DFT results

We ran rVV10 on monoclinic Cl4Hf [P2/c, no. 13] (+2% (001) biaxial strain) and found that its E_strain is 1.193 meV atom⁻¹ and its mean biaxial stress (tension positive) is 0.480 GPa. We ran DFT-PBEsol on HfFeAs [P-62m] (remark: not the ground state) and found that its B0 is 171 GPa. When moganite (SiO2) [C2/c] (+0.8% biaxial strain in the (010) plane) is calculated with DFT-r2SCAN, the computed energy gap is 6.5 eV. In the lab, unstrained SiO2 (phase not stated) shows a band gap of 9.0 eV (300 K). We ran MACE-MPA-0 (machine-learned potential) on hexagonal GaU [P-6m2, no. 187] and found that its mean atomic volume is 19 A^3/atom. Measurements on GaU (Cmcm) find a volume of 21.03 Å³/atom (diffraction). When orthorhombic O3SrZr [Pnma, no. 62] (+3% (100) biaxial strain) is calculated with PET-OMat-S (machine-learned potential), the E_strain is 20.70 meV atom⁻¹ and the mean biaxial stress (tension positive) is 7.404 GPa. We ran DFT-r2SCAN on trigonal AgAu3In2Sn3 [P3m1, no. 156] and found that its lattice parameter a is 4.667 Å, its cell length c is 11.26 Å, its crystallographic density Dx is 10.04 g cm⁻³, its nearest-neighbor distance averaged over all atoms is 2.805 Å, its minimum first-shell distance around In is 2.762 Å and its longest In bond length in the first coordination shell is 2.920 Å. When hexagonal CoGeTi [P-62m, no. 189] (at a pressure of 10 GPa) is calculated with DFT-PBEsol, the mean atomic volume is 13 A^3/atom. We ran DFT-r2SCAN on rhombohedral AuCo2Sn4 [R-3m, no. 166] (at a pressure of 10 GPa) and found that its mean atomic volume is 18 A^3/atom.